At the HSE12s level, the Ca_Sn defect in RuSn2 (I4/mcm) (on 1 of 16 sublattice sites) shows a density of states within about 0.4 eV of the Fermi level of 0.469 states/eV per atom.

At the PBEsol+D3(BJ) level, RbSrCl3 (P4/mbm) shows a shear modulus (Hill average) of 9.21 GPa, a Young's modulus (Hill average) of 24.86 GPa, an elastic constant C11 of 33.72 GPa, an elastic constant C12 of 28.04 GPa, an elastic constant C13 of 13.57 GPa and an elastic constant C33 of 74.93 GPa.

At the r²SCAN level, the Nb_Ta[0] defect in TaNb3V2C3 (P3m1) (supercell of 36 atoms) shows a density of states within about 0.4 eV of the Fermi level of 0.463 states/eV per atom.

At the r²SCAN level, Zr5O8 (R-3m) shows a lattice constant a of 6.506 Å, a lattice constant c of 14.22 Å, a density of 5.582 g/cm³, a mean distance to the nearest neighbour of 2.154 Å and a mean distance from O to its 3 nearest neighbours of 2.166 Å.

At the r2SCAN+SOC level, BaAg2AlSe4 (I222) (remark: doubtful: it includes the strain energy of another functional's geometry) shows a formation energy of -1.01 eV/atom.

At the GGA-PBEsol level, the Cd_Al defect in Sc2RuAl3 (P6_3/mmc) (5.56% Cd-doped) (remark: doubtful: the average over energy may be far from the value at the Fermi level itself, and can even change the other way) shows a density of states within about 0.4 eV of the Fermi level of 0.648 states/eV per atom.

According to r2SCAN+rVV10, the Sn_i[0] defect in SnSi8C (P1) (pure-element reservoirs, 30-atom supercell) has a formation energy of 2.37 eV.

At the DFT-LDA level, the P_N defect (next to 3 Ga and 3 In) in Sc3In2GaN6 (P-3m1) (on 1 of 18 sublattice sites) (remark: doubtful: it includes the strain energy of another functional's geometry) shows a substitution energy of 1.50 eV.

According to r²SCAN, the Ba_Nb defect in Nb (columbium) (6.25% Ba-doped) has a density of states within about 0.4 eV of the Fermi level of 1.254 states/eV per atom.

According to PBEsol+DMFT, the (001) surface of HfNi4P2 (P42/mnm) (5.3 Å film) has a largest lasting moment of a d shell in the paramagnet of 0.109 μB, a largest instantaneous moment of a d shell of 1.005 μB and a mass enhancement of the quasiparticles of 1.391.

According to EAM (force field), CoPtNi4 (Cmmm) has a volume of 11.3 Å³/atom.

At the mBEEF level, the (100) facet of Rh2PdSn (I4/mmm) (thickness t = 6.1 Å) shows a density of states within about 0.2 eV of the Fermi level of 1.153 states/eV per atom.

According to PBEsol+DMFT, Hf3TiN (Pm-3m) has a largest lasting moment of a d shell in the paramagnet of 0.404 μB, a largest instantaneous moment of a d shell of 1.663 μB and a mass enhancement of the quasiparticles of 1.200.

According to r²SCAN, the (10-11) facet of PtAg (R-3m) (thickness t = 9.6 Å) has a work function of 4.71 eV.

According to rVV10, Pb substituting for Ta in 1T-TaS2 (P-3m1) (1 in 18) (remark: doubtful: the cells may differ in a second way, such as a distortion that only some of them made, so their differences needn't come from the stated change) has a density of states within about 0.4 eV of the Fermi level of 0.443 states/eV per atom.

At the GAM level, an isolated sheet of TiSnS3Se (remark: doubtful) shows an ionization energy of 6.06 eV.

At the optPBE-vdW level, the (11-20) facet of La2Rh (R-3m) (thickness t = 10.6 Å) shows a work function of 3.17 eV.

At the mBEEF level, the Sn_Ga defect (site 1 of 3) in La2Rh3PdGa4 (C222) (on 1 of 12 sublattice sites) shows a density of states within about 0.4 eV of the Fermi level of 0.591 states/eV per atom.

At the HISS level, the (11-20) surface of Ti2PdN (R-3m) (4.4 Å film) shows a work function of 3.61 eV.

At the GGA-PBEsol level, the (10-10) facet of HfRhGe (P-62m) (thickness t = 17.0 Å) shows a surface energy of 2.49 J/m2.

According to r2SCAN+D3(BJ), the (11-20) facet of ordered CaZnSi0.5Ge0.5 (P-6m2) (thickness t = 4.2 Å) has a surface energy of 1.26 J/m2.

At the HISS level, orthorhombic LaGaO3 (Pnma) shows a theoretical band gap of 6.64 eV. In the lab, LaGaO3 (Pnma) shows a band gap of 4.4 eV (orthorhombic perovskite).

According to HSE, a (100) thin film of CaAl2Se4 (~7 Å thick, indexed on the ordered crystal's axes, outermost Se replaced by Te) has an electron affinity of 3.09 eV.

According to HSE, the v_Se[0] defect in ScZrPSe (R3m) (pure-element reservoirs, 52-atom supercell) (remark: doubtful: it includes the strain energy of another functional's geometry) has a formation energy of 4.26 eV.

At the HSE level, a (001) film of ZrTa8Nb2 (about 7 Å thick (on the ordered crystal's own axes), with V for the outermost Ta) shows a work function of 3.82 eV.

According to DFT-LDA, the S_O defect (next to 1 Ga and 2 Ta) in GaTaO4 (gallium orthotantalate) (Cmmm) (on 1 of 16 sublattice sites) has a theoretical widest gap near the Fermi level of 1.710 eV and a theoretical gap between filled and empty levels of 1.710 eV. In the lab, undoped GaTaO4 (P2/c) shows a band gap of 4.61 eV (powder, diffuse reflectance).

At the r²SCAN level, Sn6Se2S3 (C2) shows a density of states within about 0.4 eV of the Fermi level of 0.272 states/eV per atom.

According to GW (G₀W₀@PBEsol), the (010) facet of CaAuBiSe3 (P2_1/m) (thickness t = 4.0 Å) has a theoretical smallest direct gap of 2.766 eV.

According to r2SCAN+rVV10, Pt substituting for Ag in Ag2ZnSnS4 (I-42m) (1 in 8) (remark: doubtful: it includes the strain energy of another functional's geometry) has a substitution energy of 1.47 eV.

According to r²SCAN, the Bi_S defect in ordered Cs1.5K0.5S (P-4m2) (on 1 of 8 sublattice sites) has a substitution energy of 2.95 eV.

According to GGA-PBEsol, the (110) facet of Zr2RuPd (P4/mmm) (thickness t = 4.6 Å) has a work function of 3.79 eV.

At the r²SCAN level, Mg6CoNiAu4 (I4/mmm) shows a lattice constant a of 4.585 Å, a lattice constant c of 18.66 Å and a mean distance from Ni to its 8 nearest neighbours of 2.701 Å.